DFT results

- (10-11) AlTa6Ti8 surface (space group R-3, #148), 11.8 Å thin film: HISS electron work function 3.57 eV
- Mn2Nb Laves phase: HSE06 hybrid DFT electronic DOS in a window of about ±0.4 eV centered on the Fermi energy 0.864 states/eV per atom
- ZnAs2 (zinc diarsenide) (space group P43212, #96): PET-OMAD-S (machine-learned potential) volume 23.2 Å^3/atom [observed: ZnAs2 (P21/c): volume 23.29 Å³/atom (diffraction)]
- (11-20) BiCl6CsPb surface (space group P312, #149), 3.7 Å thin film: DFT (PBEsol) EA 3.65 eV
- CrPd6Sn (space group P4/mmm), neutral Sn vacancy, 32-atom cell, from the pure elements: BEEF-vdW (remark: doubtful: it includes the strain energy of another functional's geometry) formation energy E_f 2.59 eV
- AsSi2Te3Y6 (space group P-1, #2): HSE06 hybrid DFT electronic DOS in a window of about ±0.4 eV centered on the Fermi energy 0.193 states/eV per atom
- (110) C3Si2Ta surface (space group Cmc21, #36), 4.9 Å thin film: DFT (PBEsol) electronic DOS in a window of about ±0.2 eV centered on the Fermi energy 0.396 states/eV per atom
- ScTe (scandium monotelluride) (space group P63/mmc, #194), N_Te (site 2 of 2), 1 out of 16: r2SCAN meta-GGA electronic DOS in a window of about ±0.4 eV centered on the Fermi energy 0.626 states/eV per atom
- (010) BeSeTe3Zn3 surface (space group Cm, #8), 10.3 Å thin film: HSE06 hybrid DFT calculated min. direct gap 2.736 eV
- ZrIr5P (space group P4/mmm), neutral Ir-on-Zr antisite, 28-atom cell, from the pure elements: DFT (PBEsol) formation energy E_f 3.89 eV
- CoRhF6 (space group R-3), (11-20) surface, 5.0 Å film: PBEsol+SOC electron work function 7.49 eV
- (101) Al5NbNi4 surface (space group P4/mmm, #123), 8.4 Å thin film: r2SCAN+rVV10 electron work function 4.45 eV